Benchmark for C10H12Cl2CuN4O2 (P-1)

Volume
- calculated, rVV10: 10.08 Å³/atom
- calculated, r2SCAN+rVV10: 9.85 Å³/atom
- calculated, r2SCAN+D3(BJ): 9.986 Å³/atom
- expt.: 10.40 Å³/atom (123 K, diffraction)